1. Si4Ge3C [#215], Mg dopant on a Si site, 1/16 substitution: DFT-PBE ΔE_sub 0.1 eV
2. Hf3Se5S, Te substituting for S in a sheet, 1 in 4: optB88-vdW E_vac − E_VBM 5.8 eV
3. BaPtP [P213], neutral O interstitial, 24-atom cell, from the pure elements: DFT-PBEsol (remark: doubtful) energy of formation -2.8 eV
4. ordered Mg0.5Zn0.5Te [#156], In dopant on a Zn site, -0.8% equibiaxial strain parallel to (0001), In doping level 25%: DFT-PBEsol a-axis lattice constant 4.365 angstrom, lattice parameter c 7.528 angstrom, average distance from the dopant site to its 4 nearest neighbors 2.905 angstrom, relative change in volume per atom 2.535 %
5. HfWO5 [#26]: DFT-r2SCAN cell volume per atom 17 Å³ per atom
6. Cu3AgI4 [P-43m]: DFT-PBEsol E_form -0.3 eV per atom
7. SnSi2Ge3 [Imm2], (010) surface, 18.2 Å film, hydrogen-capped: HSEsol E_vac − E_VBM 4.6 eV
8. Sb2Se2Te [#166], isolated sheet, 1-layer: PBE+D4 cleavage energy 0.4 J/m2
9. Zr3GeO8 [I-42m]: PBE0@PBE calculated maximum gap around the Fermi energy 6.764 eV, calculated energy gap between occupied and unoccupied states 6.764 eV
10. NbWSi4 [#12], (1 0 0) surface plane, film 16.1 angstroms in thickness: DFT-PBE WF 4.3 eV
11. HfSn3O8 [C222], Sb substituting for Sn (site 2 of 2), 1 in 12: rev-vdW-DF2 ΔE_sub 1.8 eV
12. hexagonal indium nitride: MACE-MPA-0+D3(BJ) (machine-learned potential) cell volume per atom 16 Å³ per atom [measured: volume = 15.39 Å³/atom (diffraction)]
13. CsCl-type ZrRu, (1 1 0) surface plane, film 9.1 angstroms in thickness: DFT (LDA) WF 4.5 eV
14. CaMnBi2 [#129]: DFT-PBE (remark: not the ground state) density of states N(E) averaged over approximately EF ± 0.2 eV 0.624 states/eV per atom, spin polarization near the Fermi level -8.82 %, largest on-site spin moment 3.509 μB [measured: ordered moment = 3.73 μB (for Mn, 10 K, neutron powder diffraction)]
15. SnGeSeTe [#6]: DFT (LDA) cell volume per atom 26 Å³ per atom
16. Sc4CN3 [Pm-3m]: DFT-PBEsol crystallographic density Dx 4.225 g/cm³, mean NN distance 2.256 angstrom, a-axis lattice constant 4.513 angstrom, mean bond length at the N site for 6-fold coordination 2.256 angstrom, mean bond length at the C site for 6-fold coordination 2.256 angstrom
17. CdI2-type hafnium disulfide, N dopant on a S site, +3% equibiaxial strain parallel to (0001), N doping level 8.33%: r2SCAN+rVV10 calculated maximum gap around the Fermi energy 0.993 eV, calculated energy gap between occupied and unoccupied states 0.000 eV [measured: HfS2 (P-3m1): band gap = 1.96 eV (n-type)]
18. NbMoS4 [P-6m2]: PBE+D3(BJ) a-axis lattice constant 3.224 angstrom, lattice parameter c 11.94 angstrom
19. rutile vanadium dioxide, (0 0 1) surface plane, film 4.2 angstroms in thickness: DFT-PBE WF 4.8 eV [measured: VO2 (P21/c): work function = 4.81 eV]
20. Cd6SeS5 [P31m]: PBEsol+D3 average electron effective mass 0.12 m0
21. Ge2SiC [#160], (11-20) surface plane, film 7.1 angstroms in thickness: DFT (LDA) mean NN distance 1.994 angstrom, film thickness t from the outermost nuclear positions 6.646 angstrom, shortest interatomic contact 1.795 angstrom
22. AgInTe2 (silver indium telluride) [#122], (1 1 0) surface plane, film 6.8 angstroms in thickness: DFT-PBE surface energy σ 0.2 J/m2
23. ordered In0.5Ga0.5Sb [#156], (11-20) surface plane, film 9.1 angstroms in thickness: LAK E_vac − E_VBM 4.9 eV
24. ordered Bi4Te0.5Se2.5 [#10]: DFT (LDA) calculated VBM–CBM gap 0.0 eV